[r2SCAN+rVV10] CsCo3O6 (C2/m, monoclinic), (100) facet, 9.4 Å thick film (remark: doubtful: it includes the strain energy of another functional's geometry): γ_surf = 1.05 J/m2
[DFT (PBEsol)] Ir3Rh, (111)-oriented film, ~9 Å thick, outermost Rh replaced by Co (remark: doubtful): magnetic moment = 0.18 μB per atom
[DFT (PBEsol)] ZrTi2V2N5 (I4/mmm): compression modulus = 294 GPa
[DFT (PBEsol)] CdPbS2 (C2/m) (remark: doubtful: the cell and its end members may not have kept one structure): alloy formation enthalpy from the Fm-3m parent compounds PbS and CdS = 19.67 meV per atom
[r2SCAN+rVV10] Ni3In7 (Im-3m), neutral In vacancy (4-fold site), 40-atom cell, Ni-rich: formation energy E_f = 1.81 eV
[DFT (r2SCAN)] Ti4VIr3 (I4/mmm, tetragonal), (100) facet, 6.5 Å thick film: DOS near E_F (about ±0.2 eV) = 0.576 states/eV per atom, spin polarization P close to the Fermi level = -1.69 %, maximum site-projected spin moment = 2.600 μB
[rev-vdW-DF2] SnZnSSe (R3m, rhombohedral), two-dimensional structure, 2L (remark: doubtful): electron effective mass = 0.48 m0
[PET-OMat-S (machine-learned potential)] K2MnCl4Br2 (I4/mmm, tetragonal): frequency of the lowest Γ-point optical mode (negative values denote imaginary frequencies) = -25.20 cm-1
[rMS-RPBEl] KB2SbO6 (R-3), P substituting for Sb, 1 in 4 (remark: doubtful: it includes the strain energy of another functional's geometry): energy of substitution = -0.43 eV
[MS1] CuInW2O8 (P2, monoclinic), neutral W self-interstitial (W_i), periodic cell with 24 atoms: net spin magnetic moment per cell = 2.001 μB, maximum site-projected spin moment = 1.276 μB
[r2SCAN+D3(BJ)] InGa3S4 (R3m, rhombohedral), neutral S-site vacancy (V_S) (site 2 of 4), periodic cell with 32 atoms: average outward displacement of the defect's nearest neighbors = -0.231 Å, max. displacement of host atoms = 0.234 Å
[DFT-LDA] Ti2Ru3Ni2Al3 (C2/m), (110) surface, 8.0 Å film (remark: doubtful: it includes the strain energy of another functional's geometry): γ_surf = 2.59 J/m2
[DFT (PBEsol)] half-Heusler ZrNiGe (F-43m), Sb substituting for Ge, 1 in 8: energy of substitution = 0.39 eV
[SevenNet-0 (machine-learned potential)] Sc2InN3 (P4/nmm, tetragonal), (100) facet, 4.8 Å thick film: γ_surf = 2.20 J/m2
[r2SCAN+SOC] W3CoB3 (Cmcm): DOS near E_F (about ±0.4 eV) = 0.397 states/eV per atom
[PBEsol+DMFT] Rh2O3(II)-type Al2O3, Mo replacing Al (Mo_Al), Mo doping level: 12.5%: largest paramagnetic-state d-shell local moment at long times = 2.785 μB, max. d-shell μ_inst = 2.947 μB
[DFT (PBEsol)] Ir2Pt (P-3m1, trigonal), (0001) facet, 6.7 Å thick film: DOS near E_F (about ±0.2 eV) = 1.662 states/eV per atom
[DFT (r2SCAN)] PdAu3 (Pmm2, orthorhombic): lattice constant a = 2.888 Å, b lattice parameter = 4.774 Å, c lattice constant = 4.894 Å
[hybrid DFT (HSE06)] ZrRhAs (F-43m, cubic): volume = 18.4 A^3/atom
[PBEsol0] TaTe4 (P4/mcc, tetragonal): calculated bandgap = 0.00 eV; vs experiment: band gap = 0 eV (metallic, no gap)
[DFT (r2SCAN)] Cs2ZnSnTe4 (I-42m, tetragonal), (100) facet, 13.5 Å thick film: γ_surf = 0.19 J/m2
[PBEsol+DMFT] Sr2TiTaO6 (Fm-3m, cubic), La replacing Sr (La_Sr), on 1 of 8 sublattice sites: largest paramagnetic-state d-shell local moment at long times = 0.255 μB, max. d-shell μ_inst = 1.335 μB
[hybrid DFT (HSE06)] Zr2Ta2MoC5 (C2/m, monoclinic), neutral C-site vacancy (V_C) (next to 6 Ta), relative to the pure elements, supercell of 30 atoms (remark: doubtful: it includes the strain energy of another functional's geometry): formation energy E_f = 0.37 eV
[HISS] Ru5Rh, (100)-oriented film, ~12 Å slab cut parallel to {10-11} of the hexagonal parent structure, with Ag occupying the outermost Ru sites: DOS near E_F (about ±0.2 eV) = 0.758 states/eV per atom